DFT results

Compound & Symmetry & System & Method & Remark & Result & measured \\
\hline
Ta5NbC2N4 & Amm2 & - & MACE-MPA-0 (machine-learned potential) & - & formation energy per atom -0.75 eV/atom & - \\
SnTaNbO$_6$ & #8 & ε$_{biax}$ = +1% in the (001) plane & SevenNet-l3i5 (machine-learned potential) & - & strain-induced change in total energy 1.708 meV/atom; average in-plane stress (tensile positive) 1.830 GPa & - \\
alpha-quartz SiO2 & P3221 & - & r2SCAN & - & atomic volume 12.6 Å³/atom & volume = 12.58 Å³/atom (diffraction) \\
BeBiO$_3$ & #146 & - & PBEsol & - & harmonic mean of the directional hole effective masses 2.112 m₀; C11 189.9 GPa; C12 75.09 GPa; C13 -5.05 GPa; C33 26.14 GPa & - \\
CsKCd$_2$SPo$_2$ & #8 & ε$_{biax}$ = +1.2% in the (001) plane & PBEsol & - & atomic volume 36.4 Å³/atom & - \\
InAl$_4$SbAs$_4$ & #44 & under 6 GPa & r2SCAN+D4 & doubtful & static ε$_r$ 10.9 & - \\
HfSnO & #156 & - & LDA & without LO-TO splitting & highest-frequency Γ mode without LO–TO splitting 439 cm⁻¹ & - \\
Ca$_2$YS$_3$ & #164 & - & TPSS & doubtful: it includes the strain energy of another functional's geometry & formation energy per atom -2.22 eV/atom & - \\